{"formula": "cerussite (PbCO3)", "sg": "Pnma", "xc": "MACE-MPA-0 (machine-learned potential)", "volume per atom [Å³/atom]": 14.4, "expt.": "volume 13.50 Å³/atom (diffraction)"}
{"formula": "rock-salt sodium bromide", "sg": "Fm-3m, cubic", "xc": "PBEsol", "volume per atom [Å³/atom]": 26.1, "expt.": "volume 26.64 Å³/atom (diffraction)"}
{"formula": "ordered TiMo0.5W0.5Fe4", "sg": "P3m1, trigonal", "xc": "PBEsol", "remark": "doubtful", "volume per atom [Å³/atom]": 11.7}
{"formula": "ordered Si0.625Ge0.375", "sg": "P-43m, cubic", "xc": "GFN1-xTB (tight binding)", "volume per atom [Å³/atom]": 22.8}
{"formula": "alpha-stannous sulfide", "xc": "PBE", "volume per atom [Å³/atom]": 25.5, "expt.": "volume 24.31 Å³/atom (diffraction)"}
{"formula": "MgNi2O4", "sg": "I4_1/a, tetragonal", "xc": "SevenNet-0 (machine-learned potential)", "volume per atom [Å³/atom]": 10.3}
{"formula": "Ag2In3", "sg": "P-3m1, trigonal", "xc": "PET-OMat-S (machine-learned potential)", "volume per atom [Å³/atom]": 24.0}
{"formula": "HfO8SiSn2", "sg": "Pmmm, orthorhombic", "xc": "MACE-MPA-0 (machine-learned potential)", "volume per atom [Å³/atom]": 11.6}
{"formula": "ordered In0.5Ga0.5ScO3", "sg": "Cm, monoclinic", "xc": "PBE", "volume per atom [Å³/atom]": 13.1}
{"formula": "RuS2 (ruthenium(IV) sulfide)", "sg": "Pnnm, orthorhombic", "xc": "PBEsol", "volume per atom [Å³/atom]": 15.0, "expt.": "RuS2 (Pa-3): volume 14.72 Å³/atom (diffraction)"}
{"formula": "B2NP", "sg": "P3m1, trigonal", "xc": "PBEsol", "volume per atom [Å³/atom]": 8.7}
{"formula": "fluorite magnesium difluoride", "sg": "Fm-3m, cubic", "xc": "PBE+D3", "volume per atom [Å³/atom]": 10.5, "expt.": "MgF2 (P42/mnm): volume 10.73 Å³/atom (diffraction)"}
{"formula": "InSb (indium monoantimonide)", "xc": "PBE", "volume per atom [Å³/atom]": 37.0, "expt.": "volume 33.98 Å³/atom (diffraction)"}
{"formula": "ordered Mg0.5Zn4.5SnO6", "sg": "P31m, trigonal", "xc": "MACE-MPA-0 (machine-learned potential)", "volume per atom [Å³/atom]": 13.3}
{"formula": "ordered Ba0.5Sr0.5Zr0.5Ti0.5O3", "sg": "Pmmm, orthorhombic", "xc": "PBE", "volume per atom [Å³/atom]": 13.7}
{"formula": "FeSi-type GeRu", "xc": "SevenNet-0 (machine-learned potential)", "volume per atom [Å³/atom]": 14.7}